With DFT (PBEsol), we obtain for TaNb2CN2 (Imm2) (+3% biaxial strain in the (001) plane) a computed E_gap of 0.00 eV.

Calculations on AuScSSe (R3m) with DFT (PBE) yield a computed E_gap of 0.77 eV.

With PBE0, we obtain for BaAl2ZrO6 (#155) a computed E_gap of 5.29 eV.

With vdW-DF-C09, we obtain for ordered CoAgIn1.5Al1.5 (#6) (-4.5% (001) biaxial strain, out-of-plane dimension fixed) a computed E_gap of 0.00 eV.

With HSEsol, we obtain for a 2D form of GaP a computed E_gap of 0.00 eV.

With MS2, we obtain for ordered Sn0.5Ge0.5 (#166) (under biaxial strain of -3% in the (11-20) plane) a computed E_gap of 0.00 eV.

Calculations on ordered HfSn0.5Si0.5O4 (#119) (+3% (001) biaxial strain, out-of-plane dimension fixed) with PBE0 yield a computed E_gap of 5.86 eV.

Calculations on ordered Hf0.5Ti0.5Si (#65) (P = 20 GPa) with DFT-LDA yield a computed E_gap of 0.00 eV.

Calculations on ScBN2 (#155) with rev-vdW-DF2 (remark: doubtful: the gap is so narrow that the bands may be crossed or inverted) yield a computed E_gap of 0.08 eV.

Calculations on RuPdNi2Si4 (#6) (uniaxial strain ε = +1.5% along [010]) with DFT (PBE) yield a computed E_gap of 0.00 eV.

Calculations on ordered Hg0.25Mg0.75S0.5Se0.5 (#156) with DFT (PBEsol) yield a computed E_gap of 1.13 eV.

Calculations on ordered SnS0.5Se1.5 (#156) with DFT-LDA yield a computed E_gap of 0.38 eV.

Calculations on Li2CrSe2 (#115) with HSEsol yield a computed E_gap of 0.00 eV.

With HSE06@PBE, we obtain for ordered GaSe0.25S0.75 (#156) a computed E_gap of 2.10 eV.

Calculations on Ti3NiSi4 (#6) with DFT-LDA yield a computed E_gap of 0.00 eV.

Calculations on ordered LiCl0.75Br0.25 (#65) (-3% strain along [100], no Poisson relaxation) with DFT (PBE) yield a computed E_gap of 5.64 eV.

Calculations on Ti4WC5 (#166) with r2SCAN meta-GGA yield a computed E_gap of 0.00 eV.

Calculations on ordered ZnS0.5Se0.5 (#156) (under biaxial strain of +3% in the (0001) plane) with WC yield a computed E_gap of 1.18 eV.

Calculations on InScN2 (P3m1) (-2% uniaxial strain along [1-100]) with GW (G0W0 from LDA) yield a computed E_gap of 2.25 eV.

Calculations on ordered GeSe0.4Te0.6 (#166) (P = 1.5 GPa) with HSE06 hybrid DFT yield a computed E_gap of 0.36 eV.

Calculations on collinsite (Ca2MgH4P2O10) with r2SCAN meta-GGA yield a computed E_gap of 6.36 eV.

With HSE06@PBE, we obtain for ordered In0.75Ga0.25Se (#8) a computed E_gap of 0.87 eV.

With WC, we obtain for ordered Cd0.5Mg0.5S0.5Te0.5 (#160) a computed E_gap of 0.66 eV.

With HSE06@PBE, we obtain for ordered Mg0.25Hg0.25Zn0.5S (#156) (P3m1 site ordering, fraction of unlike pairs = 40%) a computed E_gap of 1.92 eV.

With DFT (PBEsol), we obtain for CdGa2S4 (#227) (+2.4% strain along [001], no Poisson relaxation) a computed E_gap of 1.21 eV. Measurements on unstrained CdGa2S4 (I-4) find a band gap of 3.44 eV.

Calculations on In3AlO6 (R3) with HSE06@PBE yield a computed E_gap of 3.12 eV.

Calculations on Cd5ZnSSe5 (#6) (uniaxial strain ε = +1.2% along [010]) with HSE06@PBE yield a computed E_gap of 1.32 eV.

With PBE0, we obtain for rock-salt CaS (#225) a computed E_gap of 4.52 eV. Experimentally, it has a band gap of 4.41 eV.

With optB88-vdW, we obtain for Ge3SSeTe (Cm) (+0.8% uniaxial strain along [001]) (remark: doubtful: the gap is so narrow that the bands may be crossed or inverted) a computed E_gap of 0.12 eV.

With HSE06@PBE, we obtain for RbH8InN4 (#85) a computed E_gap of 3.81 eV.

With DFT-LDA, we obtain for ordered Sc0.75In0.25N (#65) (under biaxial strain of +1.2% in the (001) plane) a computed E_gap of 0.58 eV.

With PBE0@PBE, we obtain for ordered Ga1.5Al0.5O3 (#146) (under biaxial strain of -1% in the (0001) plane) a computed E_gap of 5.58 eV. When Ga1.5Al0.5O3 (alloy, monoclinic beta, C2/m) is measured, the band gap is 5.15 eV (film, XPS energy loss onset).